CaZn2 (Imma, #74) by AM05 -> G_iso 26.5 GPa, isotropic Young's modulus 67.6 GPa, orientation-averaged Poisson's ratio 0.274, C11 114 GPa, C12 14.3 GPa, C13 35.5 GPa
zinc-blende cadmium telluride (F-43m, #216) by r2SCAN+D3 -> cell parameter a 6.521 Å; vs observed: a = 6.48 Å (zincblende, 300 K)
orthorhombic LaScO3 (Pnma), on the r2SCAN structure by G0W0@r2SCAN -> calculated minimum direct energy gap 6.98 eV; vs observed: band gap 6.0 eV (onset of optical conductivity)
kagome Fe3Sn2 by PBE+D3 -> volume per atom 15.6 Å³ per atom
Dy4GaSbS9 (Aea2) by r2SCAN+D4 -> ΔH_f -1.83 eV per atom
NiSO4·H2O (C2/c, #15) by r2SCAN+rVV10, Reuss's bound, as under hydrostatic pressure -> bulk modulus B_0 69 GPa; vs observed: bulk modulus 63.4 GPa (single crystal, single-crystal XRD in a diamond-anvil cell to 2.3 GPa)
zircon-type terbium orthophosphate by RPBE -> volume per atom 12.8 Å³ per atom; vs observed: volume 12.18 Å³/atom (diffraction)
orthorhombic molybdenum(VI) oxide by LAK -> volume per atom 13.0 Å³ per atom; vs observed: volume 12.69 Å³/atom (diffraction)
pyrite-type cobalt diselenide by r²SCAN -> ΔH_f -0.33 eV per atom; vs observed: formation enthalpy -105.5 kJ/mol (298.15 K, selected mean of calorimetric and electrochemical cell values)
LuNiC2 (Amm2) by r2SCAN+D4 -> ΔH_f -0.42 eV per atom
niobium pentabromide (NbBr5) (P-1, #2), structure from r2SCAN with the rVV10 vdW correction by mBJ -> calculated band gap E_g 1.92 eV; vs observed: NbBr5 (phase not stated): band gap 2.0 eV
natisite-type Li2TiGeO5 by HSEsol -> cell parameter a 6.561 Å, unit cell dimension c 4.375 Å; vs observed: a = 6.611, c = 4.437 Å (X-ray powder diffraction)
magnetite (ferroferric oxide) by r2SCAN0 -> cell parameter a 8.387 Å; vs observed: a = 8.391 Å (spinel, synthetic)
C12A7 (Ca12Al14O33) (I-4, #82) by GGA-PBE (remark: without LO-TO splitting) -> top zone-centre optical mode 891 cm^-1
hcp Gd (P63/mmc) by r2SCANh -> Gd spin moment 7.61 μ_B; vs observed: ordered moment 6.44 μB (single crystal, for Gd, local 4f moment by spin density integration, below saturation at unstated measurement temperature, excludes conduction electron polarization, polarized neutron diffraction)
Re2P (Pnma) by r2SCAN, corrected for spin-orbit coupling -> ΔH_f -0.27 eV per atom